First-principles data

Cs2Ta2Se3S3 (space group P3m1), 1/1 SL; PET-OMat-S (machine-learned potential); max. Γ phonon freq. (computed cell): 410.3 cm^-1
Cd2Pb2SSeTe2 (space group Pm), 1/1 SL; DFT (LDA) (remark: doubtful: the gap is so narrow that the bands may be inverted); m_e*: 0.21 m0
Fe2CuPtNi4 (space group P2/m), 1/1 SL; RPBE; electronic density of states near the Fermi level (within about 0.4 eV): 1.031 states/eV per atom; spin polarization near the Fermi level: -63.78 %; largest atomic spin magnetic moment: 2.937 μ_B
molybdenum ditelluride, 2D slab, two monolayers stacked with a 180° twist, tellurium over hollow sites; DFT (LDA); interlayer binding energy of the bilayer: 0.162 J m-2
ScInN2 (space group P3m1), 3/3 SL; DFT (PBEsol); D_calc: 5.420 g/cm³; average nearest-neighbour interatomic distance: 2.109 Å; lattice parameter along the a axis: 3.610 Å; average distance between In and its 4 nearest neighbours: 2.165 Å; average distance between Sc and its 4 nearest neighbours: 2.099 Å
Cd4SSe2Te (space group Pmmm); DFT (LDA); electronic density of states near the Fermi level (within about 0.4 eV): 0.264 states/eV per atom; polycrystalline shear modulus in the Voigt-Reuss-Hill approximation: 33.59 GPa; Young's modulus E in the Hill approximation: 87.48 GPa; max. Γ phonon freq. (computed cell): 216.0 cm^-1; isotropic Poisson ratio (VRH): 0.302; polycrystalline longitudinal sound velocity: 4.090 km s⁻¹
Ga3AlP2SbAs (space group Cm), 3 + 3 superlattice; PW91 (remark: doubtful: it includes the strain energy of another functional's geometry); heat of formation: -0.32 eV atom⁻¹
TaNbCN (space group P3m1), 4/4 SL; SevenNet-0 (machine-learned potential); V/N: 11.1 Å³ per atom
Mo2W2SeTe7 (space group Pm), 2/2 SL; rev-vdW-DF2; calculated energy band gap: 0.69 eV
indium monoselenide, 2D slab, 2L, parallel, top-layer Se over bottom-layer In; hybrid DFT (HSE06); calculated energy band gap: 1.80 eV
ZrTiSiGe (space group Pm); DFT (PBE); V/N: 17.1 Å³ per atom
InGaSSe, 2D slab, 2L, parallel, top-layer Se over bottom-layer Ga; HSE06@PBE (remark: doubtful); VBM depth below vacuum: 6.35 eV
MoWRu4Co2 (space group P-6m2), 1/1 SL; revPBE; electronic density of states near the Fermi level (within about 0.4 eV): 1.152 states/eV per atom; spin polarization near the Fermi level: -9.15 %; largest atomic spin magnetic moment: 1.594 μ_B
LuIr3B2 (space group P6/mmm); SCAN; electronic density of states near the Fermi level (within about 0.4 eV): 0.271 states/eV per atom
tungsten diselenide, 2D slab, bilayer, 180° twist, Se on top of W; PW91; VBM depth below vacuum: 5.03 eV
HfTiGe2Si2 (space group F222), 1/1 SL; PET-OMat-S (machine-learned potential); heat of formation: -0.43 eV atom⁻¹
Cs4PdPtC4 (space group P-3m1), 1/1 SL; DFT (PBE) (remark: doubtful); m_e*: 0.43 m0
LGSe (space group P-3m1); DFT (LDA); V/N: 18.3 Å³ per atom; vs experimental value: LiGaSe2 (Pna21): volume = 22.98 Å³/atom (diffraction)
InGaSbBi (space group P3m1), 3/3 SL; PBE+D3 (remark: doubtful: it includes the strain energy of another functional's geometry); heat of formation: -0.03 eV atom⁻¹
nickel(II) bromide, 2D slab, bilayer, one layer rotated by 180°, Br over deeper-lying Br; hybrid DFT (HSE06); total magnetic moment per atom: 0.67 μB/atom
CrFeN2 (space group P3m1); DFT (PBE); V/N: 10.1 Å³ per atom
Ti2Mo2CN3 (space group P3m1); DFT (LDA) (remark: doubtful); total magnetic moment per atom: 0.00 μB/atom
Si2N2O (space group Cmc21); DFT (PBE); m_e*: 0.48 m0
BiSbTe3, 2D slab, 2L, parallel, top-layer Te over bottom-layer Sb; PBEsol+D3(BJ) (remark: doubtful); electron affinity: 4.34 eV